First-principles data

- B2 HfCo [Pm-3m], (110) surface, 11.0 Å film: PBEsol (remark: not the ground state) work function 4.03 eV
- Hg1 Se1 Te1 Zn1 (11-20) [R3m], t$_{film}$ = 8.6 Å: PBEsol surface energy σ 0.13 J m-2
- Hf1 O2, (001) slab, about 8 Å thick, with titanium in place of the outermost hafnium: PBE computed minimum direct band gap 2.200 eV
- graphite (C) [P63/mmc]: rev-vdW-DF2 atomic volume 8.7 A^3/atom; vs expt.: volume = 8.82 Å³/atom (diffraction)
- alpha-ZrSi (010) [Pnma], t$_{film}$ = 9.5 Å: PBE surface energy σ 1.78 J m-2
- ordered PtS$_{0.5}$Se$_{1.5}$ [Pm], isolated sheet, 2 layers thick: PBE computed minimum direct band gap 0.834 eV
- Ge1 Pd1 Pt1 Si1 [Pmn2$_{1}$], gallium at the germanium position (Ga$_{\mathrm{Ge}}$), doped with 25% gallium: r2SCAN length of lattice vector a 3.559 Å, b-axis length 5.713 Å, unit cell dimension c 6.116 Å, average nearest-neighbor distance at the 8-coordinate dopant site 2.673 Å, lattice volume change on a per-atom basis -0.619 %
- Al1 B1 N2 (11-20) [R3m], t$_{film}$ = 4.3 Å: rev-vdW-DF2 E$_{vac}$ − E$_{VBM}$ 5.00 eV
- O6 Te1 W1 (10-10) [R-3], t$_{film}$ = 4.4 Å: r2SCAN computed band gap 1.51 eV
- C1 Si3 [P-4m2], phosphorus at the silicon position (P$_{\mathrm{Si}}$) (next to 4 Si), 16.7% P-doped, under +1.2% (001) epitaxial strain: r2SCAN density of states N(E) averaged over approximately E$_{F}$ ± 0.4 eV 0.217 states/eV per atom
- Mo1 Sn2 (0001) [P6$_{2}$22], t$_{film}$ = 4.9 Å: PBEsol surface energy σ 1.30 J m-2
- ordered Ga$_{0.8}$Al$_{0.2}$As (010) [Cm], t$_{film}$ = 4.1 Å: PBE computed minimum direct band gap 1.777 eV; vs expt.: Ga0.8Al0.2As (alloy, F-43m): band gap = 1.76 eV (film, low temperature, -400 mV bias, photocurrent onset)
- S2 Si1, (110) slab, about 10 Å thick, with oxygen in place of the outermost sulfur: PBE E$_{vac}$ − E$_{VBM}$ 7.48 eV
- MoNiSi [F-43m], (110) surface, 5.9 Å film: BLYP magnetic moment 0.19 μ_B/atom
- As3 Mg2 P1 Si2 [C2]: HSE06@PBE computed band gap 1.77 eV
- Al1 As1 Ga1 N1 (11-20) [P3m1], t$_{film}$ = 5.4 Å: PBE CBM depth below vacuum 4.62 eV
- rutile (TiO$_{2}$), (100)-oriented surface, t$_{film}$ = 7.0 Å: WC E$_{vac}$ − E$_{VBM}$ 7.78 eV; vs expt.: TiO2 (P42/mnm): ionisation energy = 7.36 eV (single crystal, (001) face, photoelectron spectroscopy)
- Al2 Cu1 (100) [C2/m], t$_{film}$ = 20.1 Å: LDA surface energy σ 1.08 J m-2
- Cd2ZnSSe2 [I-4m2], (100) surface, 8.4 Å film: HSE06@PBE computed minimum direct band gap 2.369 eV
- Ag1 Bi1 O1 Te1 [P4/nmm]: SevenNet-l3i5 (machine-learned potential) C$_{44}$ 14.63 GPa
- SiGe5N8 [I-4], neutral Ge vacancy (site 2 of 2), 28-atom cell: PBE total magnetic moment per cell 4.001 μ_B, maximum local spin moment 0.489 μ_B
- As7 Sb1 [Pm], neutral arsenic vacancy defect (Vac$_{\mathrm{As}}$) (site 4 of 7), 64-atom cell, Sb-rich growth conditions: PET-OMat-S (machine-learned potential) (remark: doubtful: it includes the strain energy of another functional's geometry) E$_{f}$ 0.82 eV
- CdSe [Fm-3m], (110) surface, 4.0 Å film: LDA surface energy σ 0.51 J m-2
- Mo1 N2 Ti1 [P-6]: PBEsol length of lattice vector a 5.044 Å, unit cell dimension c 5.618 Å, density 6.916 g/cm^3, ⟨d$_{NN}$⟩ 1.998 Å, mean separation ⟨d⟩ between molybdenum and its 6 closest neighbors 2.102 Å
- Nb2 P3 Ta1 [P-6m2]: PBE length of lattice vector a 3.329 Å, unit cell dimension c 10.01 Å
- Hf6 N8 Ti1 Zr1 [Fm-3m]: SCAN (remark: doubtful: it includes the strain energy of another functional's geometry) E$_{form}$ -1.96 eV atom⁻¹
- Hf, (11-20) slab, roughly 10 angstroms thick: PBE length of lattice vector a 5.063 Å, b-axis length 5.555 Å, ⟨d$_{NN}$⟩ 3.036 Å, vertical distance between the top and bottom atoms 7.739 Å
- Sb2Te2S, sheet: r2SCAN (remark: doubtful: it includes the strain energy of another functional's geometry) E$_{form}$ -0.10 eV atom⁻¹
- Ag2 Hg1 Sr1 (001) [Cmcm], t$_{film}$ = 7.5 Å: r2SCAN work function 3.58 eV
- ordered WGe$_{0.5}$Si$_{1.5}$ (010) [Amm2], t$_{film}$ = 6.9 Å: PBE density of states N(E) averaged over approximately E$_{F}$ ± 0.2 eV 0.646 states/eV per atom
- ordered KI$_{0.75}$Cl$_{0.25}$ [Pm-3m], neutral chlorine vacancy defect (Vac$_{\mathrm{Cl}}$), supercell size: 32 atoms, reference: pure elements: RPBE (remark: doubtful: it includes the strain energy of another functional's geometry) E$_{f}$ 5.35 eV
- MgCdZnO3 [Cmc21]: LDA computed widest gap in the density of states around E$_{F}$ 0.845 eV, computed E$_{LUMO}$ − E$_{HOMO}$ 0.845 eV